Q: What does evGW0@r²SCAN give for cubic perovskite PbSnO3?
A: The computed E_g (direct) is 4.035 eV and the median optical transition energy is 7.730 eV.
In the lab, PbSnO3 (Fd-3m) shows a band gap of 2.8 eV (powder, UV-vis diffuse reflectance).

Task: estimate the HSE12s result for C6H18F2N2Pd (space group No. 12).
Answer: computed E_g (direct) 4.929 eV

Q: What does HSE06+D3(BJ) give for ordered Sr0.5Ca0.5Bi2O4 (space group No. 8)?
A: The computed E_g (direct) is 3.837 eV and the median optical transition energy is 7.423 eV.

Q: What does WC give for Sr2AlNbO6 (space group No. 225)?
A: The computed E_g (direct) is 3.114 eV.

Task: estimate the hybrid DFT (HSE06) result for ordered In0.25Sc0.75N (space group No. 160) (ε_biax = +1.2% in the (0001) plane).
Answer: computed E_g (direct) 2.779 eV

Q: What does hybrid DFT (HSE06) give for chalcopyrite AgInTe2 (+1% biaxial (100) strain at constant perpendicular cell length)?
A: The computed E_g (direct) is 0.947 eV, the strain energy is 1.788 meV per atom and the average in-plane stress (σ_xx + σ_yy)/2 (tensile > 0) is 0.820 GPa.
Measurements on unstrained AgInTe2 (I-42d) find a smallest direct gap of 1.12 eV (300 K, absorption).

Task: estimate the PBEsol+D3 result for CI4 (space group No. 43).
Answer: computed E_g (direct) 1.099 eV

Q: What does GW (G₀W₀@r²SCAN) give for BTe3O3F15 (space group No. 176) (ε_biax = -1.5% in the (0001) plane)?
A: The computed E_g (direct) is 9.091 eV.

Task: estimate the hybrid DFT (HSE06) result for In2S3 (space group No. 167).
Answer: computed E_g (direct) 1.643 eV
Experiment gives In2S3 (β, tetragonal, spinel type, I41/amd) a smallest direct gap of 2.03 eV.

Q: What does N12 give for ordered Sc0.4In0.2Al0.4N (space group No. 2) (at the lattice parameters of Sc2InGa2N5)?
A: The computed E_g (direct) is 2.018 eV.

Q: What does evGW@r²SCAN give for Sr3CdO4 (space group No. 221)?
A: The computed E_g (direct) is 2.619 eV.

Task: estimate the hybrid DFT (HSE06) result for BeCd4Se3Te2 (space group No. 44) (at the lattice parameters of BeZn4Se3Te2).
Answer: computed E_g (direct) 1.926 eV

Q: What does DD-r²SCANH give for C6H6N4O2 (space group P-1) (at 2 GPa)?
A: The computed E_g (direct) is 5.591 eV.

Q: What does r²SCAN0 give for BaP2O6 (space group No. 15) (at the lattice parameters of BaAs2O6)?
A: The computed E_g (direct) is 7.506 eV.

Task: estimate the SCAN result for Ti2Si3C5 (space group No. 119).
Answer: computed E_g (direct) 0.575 eV

Q: What does hybrid DFT (HSE06) give for antiperovskite Ca3SnO (space group No. 221) (at 1 GPa)?
A: The computed E_g (direct) is 0.424 eV.

Q: What does PBE0 give for ordered In0.75Al0.25P0.5Sb0.5 (space group No. 38) (-1% uniaxial strain parallel to [100])?
A: The computed E_g (direct) is 1.344 eV.

Q: What does PBE0@PBE give for cinnabar-type HgSe (space group P3221) (on the lattice of HgS)?
A: The computed E_g (direct) is 1.762 eV.
Experimentally, unstrained HgSe (F-43m) has a band gap of 0.0 eV (zero-gap material).

Q: What does DFT (r2SCAN) give for ordered Y3Sc0.5Al0.5N4 (space group No. 10)?
A: The computed E_g (direct) is 0.629 eV.

Task: estimate the hybrid DFT (HSE06) result for ScBiO3 (space group Cc).
Answer: computed E_g (direct) 3.975 eV

Task: estimate the hybrid DFT (HSE06) result for ordered LiGaSe1.5S0.5 (space group No. 42).
Answer: computed E_g (direct) 2.894 eV

Task: estimate the TASK result for LiHg2AlSe4 (space group No. 82).
Answer: computed E_g (direct) 2.103 eV

Task: estimate the r²SCAN+D3(BJ) result for SrAgSb (space group No. 187) (remark: doubtful: the gap is so narrow that the bands may be crossed or inverted).
Answer: computed E_g (direct) 0.486 eV

Task: estimate the HSE06+D3(BJ) result for C4H8N10O8 (space group No. 2) (+1.6% biaxial (010) strain at constant perpendicular cell length).
Answer: computed E_g (direct) 3.820 eV